First-principles data

NbW3 (Immm) by mBEEF -> energy of formation -0.07 eV/atom
AgGaSnO4 (I-4) by GGA-PBEsol -> energy of formation -1.22 eV/atom
orthorhombic LaMoN3 (Ama2) by PET-OMat-S (machine-learned potential) -> energy of formation -1.00 eV/atom
monoclinic FrAgF5 (C2/m), +2% biaxial strain in the (010) plane by GGA-PBEsol -> density of states within about 0.2 eV of the Fermi level 0.073 states/eV per atom, energy relative to the unstrained cell 1.506 meV/atom, mean in-plane stress, positive in tension 0.612 GPa
trigonal NaHf2N3 (P-3m1), +0.5% biaxial strain in the (0001) plane by M06 -> computed band gap 3.81 eV
KAsO3 (R-3) by TM -> energy of formation -1.58 eV/atom
orthorhombic GaAl2N3 (Imm2), at 12 GPa by PBEsol+D3(BJ) -> computed smallest direct gap 3.342 eV; vs measured: GaAl2N3 (alloy, P63mc): band gap 4.87 eV (film, optical transmittance and reflectance)
tetragonal Hg5S2SeTe2 (I-4m2) by Stillinger-Weber (force field) -> elastic constant C44 21.90 GPa, Poisson's ratio (Hill average) 0.352, longitudinal speed of sound in a polycrystal 3.021 km/s, transverse speed of sound in a polycrystal 1.442 km/s, elastic Debye temperature 157.4 K
tetragonal FeCo2Mg4 (I4/mmm) by MACE-MPA-0 (machine-learned potential) -> shear modulus (Hill average) 30.07 GPa, Young's modulus (Hill average) 78.37 GPa, elastic constant C11 81.77 GPa, elastic constant C12 55.37 GPa, elastic constant C13 58.35 GPa, elastic constant C33 92.30 GPa
TiV2Ir (P42/mmc) by PET-OMat-S (machine-learned potential) -> bulk modulus 212 GPa
cubic Hf3N4 (I-43d), +3% uniaxial strain along [110], other dimensions held by HISS -> computed smallest direct gap 2.438 eV, energy relative to the unstrained cell 9.536 meV/atom, uniaxial stress, positive in tension 8.107 GPa; vs measured: unstrained Hf3N4 (cubic Th3P4 type, I-43d): band gap 1.8 eV (nearly direct; spectroscopy combined with theory, soft X-ray spectroscopy)
tetragonal TiRuAu2 (P4/mmm) by HSE -> density of states within about 0.2 eV of the Fermi level 0.161 states/eV per atom, mean Fermi velocity 4.015 10⁵ m/s
tetragonal GaAl2P2Sb (I-4m2), +1% biaxial strain in the (001) plane by MS2 -> energy relative to the unstrained cell 1.733 meV/atom, mean in-plane stress, positive in tension 1.184 GPa
face-centered cubic Ir, -0.75% uniaxial strain along [111] by MEAM (force field) -> energy relative to the unstrained cell 1.639 meV/atom, uniaxial stress, positive in tension -4.960 GPa
monoclinic Sr2Bi2O2S3 (C2/m) by GGA-PBEsol -> lowest optical phonon at the zone centre (negative if imaginary) 54.68 cm⁻¹, mean electronic relative permittivity 8.153, long-wavelength refractive index (mean over directions) 2.855
tetragonal KRb3Pt2H4 (P-4m2), -2.4% uniaxial strain along [100] by GGA-PBEsol -> energy relative to the unstrained cell 1.337 meV/atom, uniaxial stress, positive in tension -0.704 GPa